First-principles data

Q: What does DFT-PBEsol give for ordered Cd0.5Zn0.5In2O4 in F-43m, cubic?
A: The Voigt–Reuss–Hill shear modulus is 50.53 GPa, the E_Hill is 135.8 GPa, the stiffness matrix element C11 is 193.8 GPa, the stiffness matrix element C12 is 119.9 GPa and the stiffness matrix element C44 is 62.29 GPa.

Task: estimate the DFT-PBEsol result for LaLuAl2O6 in P4/mmm (at 5 GPa).
Answer: electron band mass 0.48 m_e

Q: What does PET-MAD-S 1.6+D3(BJ) (machine-learned potential) give for ordered InP0.2As0.8 in I-4, tetragonal (-2% strain applied along the [100] axis)?
A: The atomic volume is 27.3 Å³/atom.

Q: What does HSEsol give for TiSn2SiO8 in P3m1, trigonal (at 4 gigapascals)?
A: The calculated min. direct gap is 5.153 eV.

Q: What does DFT-PBEsol give for ordered Mg0.5Zn0.5WO4 in P2, monoclinic (-0.5% strain applied along the [001] axis)?
A: The electron band mass is 1.67 m_e.

Q: What does DFT-PBEsol give for Sc2GaN3 in I4/mmm, tetragonal?
A: The stiffness matrix element C13 is 137.2 GPa, the stiffness matrix element C33 is 367.0 GPa, the stiffness matrix element C44 is 153.3 GPa, the Hill-averaged Poisson ratio is 0.221, the longitudinal acoustic velocity (polycrystalline average) is 8.784 km/s and the transverse elastic wave velocity in the polycrystal is 5.255 km/s.

Q: What does PET-OMat-S (machine-learned potential) give for LaTiO2S in P4/mmm, tetragonal?
A: The stiffness matrix element C44 is 14.31 GPa and the Hill-averaged Poisson ratio is 0.348.

Q: What does DFT-PBE give for AlCu in P-6m2, hexagonal (+2% uniaxial deformation along [1-100], cell otherwise fixed) (remark: without LO-TO splitting)?
A: The highest phonon wavenumber at q = 0 (without LO–TO splitting) is 293 cm^-1.

Task: estimate the DFT-PBE result for BaCo2CN in Fmmm, orthorhombic ((001) in-plane biaxial strain of +1.5%).
Answer: atomic volume 17.8 Å³/atom

Q: What does WC give for a nanosheet of SnZrS2Te2 (+0.75% in-plane biaxial strain)?
A: The average DOS within approximately ±0.2 eV of the Fermi level is 0.273 states/eV per atom, the strain energy is 0.997 meV per atom and the mean in-plane 2D stress (positive = tensile) is 0.527 N/m.

Task: estimate the rVV10 result for SnZrO3 in P4mm, tetragonal.
Answer: direction-averaged hole mass mh (harmonic mean) 0.531 m_e

Task: estimate the BKS (force field) result for silicon(IV) oxide in Cc, monoclinic (-2.4% strain applied along the [010] axis) (remark: doubtful: it relaxed to a cell whose proportions differ from the given one's by over 8%).
Answer: strain energy 1.570 meV per atom and uniaxial stress (+ tensile, − compressive) -1.415 GPa

Q: What does PET-OMat-S (machine-learned potential) give for PbZrO3 in Cmcm (+1.6% uniaxial strain along [100])?
A: The strain energy is 2.380 meV per atom and the uniaxial stress (+ tensile, − compressive) is 3.240 GPa.

Task: estimate the PET-MAD-S 1.6 (machine-learned potential) result for InBAsSb in Pm, monoclinic (remark: without LO-TO splitting).
Answer: highest phonon wavenumber at q = 0 (without LO–TO splitting) 542 cm^-1

Q: What does DFT-PBE give for ordered Na0.5Li0.5BO2 in I-4, tetragonal?
A: The electron band mass is 0.64 m_e.

Task: estimate the DFT-r2SCAN result for TiVO4 in P21/c (-1.5% biaxial strain in the (001) plane).
Answer: magnetic moment per atom 0.17 μB per atom

Task: estimate the DFT-PBEsol result for AgCrSeTe in R3m, rhombohedral ((0001) in-plane biaxial strain of -3%).
Answer: magnetic moment per atom 0.75 μB per atom

Q: What does DFT-PBE give for paraelectric lithium metaniobate ((0001) in-plane biaxial strain of +3%)?
A: The atomic volume is 11.3 Å³/atom.
In the lab, unstrained LiNbO3 (R-3c) shows a volume of 10.29 Å³/atom (diffraction).

Task: estimate the DFT-PBEsol result for chromium monosilicide in P213, cubic (+1.5% strain applied along the [111] axis).
Answer: atomic volume 11.8 Å³/atom
When unstrained CrSi (P213) is measured, the volume is 12.33 Å³/atom (diffraction).

Task: estimate the DFT-PBE result for LaYCuO4 in Aem2, orthorhombic ((010) in-plane biaxial strain of +1.2%).
Answer: cell parameter a 5.677 Å, lattice parameter b 5.193 Å, lattice parameter c 12.80 Å, crystal density 6.254 g/cc, mean nearest-neighbour (NN) spacing 2.105 Å and d_min(La–first shell) 2.257 Å

Task: estimate the GFN1-xTB (tight binding) result for WMo2ReS8 in Pmm2 (+0.75% uniaxial strain along [001]) (remark: doubtful: it relaxed to a cell whose proportions differ from the given one's by over 8%).
Answer: atomic volume 17.5 Å³/atom

Task: estimate the SevenNet-0 (machine-learned potential) result for YScSi2O7 in C2/c (C2 order with 33% unlike pairs).
Answer: transverse elastic wave velocity in the polycrystal 4.011 km/s and Debye temperature ΘD from the average sound velocity 574.1 K

Q: What does PET-OMat-S (machine-learned potential) give for Cu2NiIn in F-43m, cubic?
A: The ΔEf is 0.00 eV/atom.

Q: What does DFT-PBEsol give for HgZnS2 in P63mc (+2.4% uniaxial strain along [11-20], other dimensions held)?
A: The strain energy is 3.547 meV per atom and the uniaxial stress (+ tensile, − compressive) is 2.110 GPa.